Simulation summary

formula & space group & system & theory & remark & result & expt. \\
\hline
Al4Co5Pb & #123 & - & DFT-LDA & - & magnetic moment per atom 0.00 μB/atom & - \\
Al3Ge2Mn3Si & #38 & - & MACE-MPA-0 (machine-learned potential) & - & K_0 122 GPa & - \\
Ba2InO6Sb & #123 & - & MACE-MPA-0 (machine-learned potential) & - & Hill-averaged shear modulus G_H 70.71 GPa; VRH Young's modulus 174.8 GPa; c11 228.8 GPa; c12 71.89 GPa; c13 57.39 GPa; c33 172.8 GPa & - \\
NiRh3 & #194 & under an applied pressure of 8 GPa & DFT (PBEsol) & - & magnetic moment per atom 0.56 μB/atom & - \\
AgHfTi & #129 & - & r2SCAN meta-GGA & - & ρ 9.870 g/cm3; average nearest-neighbor distance ⟨d_NN⟩ 2.831 Å; unit-cell parameter a 3.234 Å; unit cell dimension c 10.75 Å; minimum Ag–neighbor distance d_min 2.775 Å & - \\
CrN6Zr5 & #12 & at the lattice parameters of Ti5CrN6 & HSEsol & - & calculated E_g 0.00 eV & - \\
K2O6TiZr & #8 & [100] axis strained uniaxially by +0.8% & DFT (PBEsol) & - & electron effective mass m* 1.40 m0 & - \\
Cs3NbSe2Te2 & #42 & - & optB88-vdW & - & harmonic average of the effective mass of holes over crystal directions 1.192 m0 & - \\
Co3Ni3Pd2 & #156 & - & DFT (PBEsol) & - & average volume per atom 11.7 Å3/atom & - \\
PtMn & P4/mmm & +1.5% uniaxial strain along [100] & DFT (PBEsol) & doubtful: the run may have ended in a false, metastable or unconverged electronic or spin state & unit cell dimension c 3.663 Å & unstrained PtMn (P4/mmm): a = 2.726, c = 3.712 Å (diffraction) \\
B4TaV3 & #2 & - & r2SCAN meta-GGA & - & average volume per atom 9.6 Å3/atom & - \\
monoclinic gallium sesquisulfide & #9 & - & DFT-LDA & - & harmonic average of the effective mass of holes over crystal directions 1.280 m0 & - \\
InHgO & Cmme & - & r2SCAN+rVV10 & - & DOS near E_F (about ±0.2 eV) 0.321 states/eV per atom & - \\
ZrRu2N & P4/nmm & - & HSE12s & - & DOS near E_F (about ±0.2 eV) 0.334 states/eV per atom; spin polarization near the Fermi level 5.92 %; max. atomic spin moment m_s 2.135 Bohr magnetons & - \\
Mo3Nb4W2 & #164 & biaxially strained by -0.5% in the (0001) plane & DFT (PBEsol) & - & strain energy E_s 0.959 meV/atom; avg. in-plane stress (+ = tension) -1.591 GPa & - \\
Co2NiRu & #8 & under an applied pressure of 4 GPa & optPBE-vdW & - & DOS near E_F (about ±0.2 eV) 1.480 states/eV per atom; mean carrier speed at the Fermi energy 2.428 10⁵ m/s; spin polarization near the Fermi level -7.50 %; max. atomic spin moment m_s 1.117 Bohr magnetons & - \\
Pb6SSe6Sn2Te & #44 & - & DFT (PBEsol) & - & ΔH_f -0.47 eV atom⁻¹ & - \\
MnFeCo3Ni3 & P4mm & - & optB88-vdW & - & magnetic moment per atom 1.30 μB/atom & - \\
Pd3Ga & Pm-3m & - & WC & - & c44 81.90 GPa; ν (Hill average) 0.375; polycrystalline P-wave velocity 4.826 km s⁻¹; transverse wave speed c_T in a polycrystalline solid 2.155 km s⁻¹; Debye temperature from elastic constants 297.2 K & - \\
Cd2HgMg3Se6 & #156 & - & BLYP & - & harmonic average of the effective mass of holes over crystal directions 0.305 m0 & - \\
β-V2O5 & P21/m & - & LDA (VWN) & - & harmonic average of the effective mass of holes over crystal directions 2.268 m0 & - \\
Ca3O14Sc3Si2Ta & #150 & - & DFT (PBEsol) & - & average volume per atom 12.9 Å3/atom & - \\
BrHSeSr & #36 & at the lattice parameters of BaHSeBr & N12 & - & calculated minimum vertical band gap 3.373 eV & - \\
Cl6MnNa2Zn & #146 & - & DFT (PBEsol) & - & electron effective mass m* 1.25 m0 & - \\
Cu5Ir & #65 & - & N12 & - & ΔH_f 0.07 eV atom⁻¹ & - \\
C18H10Te4 & #2 & - & DFT-LDA & - & average volume per atom 11.5 Å3/atom & - \\
La2AlInO6 & R-3 & - & vdW-DF-cx & - & average volume per atom 12.5 Å3/atom & - \\
MgSc3Se & Cmcm & - & optB86b-vdW & - & calculated E_g 0.00 eV & - \\
chalcopyrite silver aluminium sulfide & #122 & - & B1WC & - & average volume per atom 20.6 Å3/atom & volume = 20.80 Å³/atom (diffraction) \\
In5N4P & #160 & [11-20] axis strained uniaxially by +2% & r2SCAN-L & - & DOS near E_F (about ±0.2 eV) 0.067 states/eV per atom & - \\
O3-NaScO2 & R-3m & - & MVS & - & harmonic average of the effective mass of holes over crystal directions 1.022 m0 & - \\
CoNi9Pt2 & #164 & biaxially strained by +0.5% in the (0001) plane & r2SCAN meta-GGA & - & DOS near E_F (about ±0.4 eV) 0.908 states/eV per atom; spin polarization near the Fermi level -66.14 %; max. atomic spin moment m_s 2.013 Bohr magnetons; strain energy E_s 0.785 meV/atom; avg. in-plane stress (+ = tension) 2.185 GPa & - \\